Computed values

compound & symmetry & case & theory & result & lab value \\
\hline
SnHg$_{2}$ZnTe$_{4}$ & R3m, no. 160 & - & LDA & formation energy from the elements -0.11 eV/atom & - \\
Al$_{2}$Ge$_{4}$O$_{11}$ & P$\bar{1}$, no. 2 & - & rVV10 & formation energy from the elements -2.10 eV/atom & - \\
TiZn$_{2}$Si & P4/mmm, no. 123 & +1% (001) biaxial strain & r2SCAN & lowest optical-branch frequency at the BZ center (negative for an imaginary mode) 153.9 cm^-1 & - \\
Cs2Hg3Hf2S8 & P-1 & - & MACE-MPA-0 (machine-learned potential) & bulk modulus B 10 GPa & - \\
TaPd2 & I4/mmm & - & r2SCAN & cell volume per atom 15.8 Å3/atom & TaPd2 (Immm): volume = 15.36 Å³/atom (diffraction) \\
Ca$_{4}$AsBiO & I4mm, no. 107 & at the lattice parameters of Ca$_{4}$AsSbO & r2SCAN & calculated bandgap 1.42 eV & - \\
ordered Nb$_{2}$Te$_{0.75}$S$_{0.25}$ & I4mm, no. 107 & - & r²SCAN+rVV10+SOC & average DOS within approximately ±0.4 eV of the Fermi level 0.600 states/eV per atom; enthalpy of mixing ΔH$_{mix}$ from the P4/nmm end members Nb$_{2}$Te and Nb$_{2}$S 7.089 meV/atom & - \\
BaLaAgS$_{3}$ & Cmcm, no. 63 & -1.5% axial strain in the [001] direction & r²SCAN+SOC & cell volume per atom 26.2 Å3/atom & - \\
ordered Cd$_{0.5}$Hg$_{0.25}$Zn$_{0.25}$Se & Pmm2, no. 25 & - & DD-r²SCANH & calculated bandgap 1.32 eV & - \\
CdPb$_{2}$S$_{3}$ & Immm, no. 71 & +0.8% (001) biaxial strain & HSE06 & calculated bandgap 1.17 eV & - \\
CuMn$_{2}$SnO$_{6}$ & R3, no. 146 & - & PBEsol & lowest optical-branch frequency at the BZ center (negative for an imaginary mode) 61.24 cm^-1 & - \\
ordered In$_{0.2}$Al$_{0.8}$P & R3m, no. 160 & - & PBEsol & ε(0) 11.1 & - \\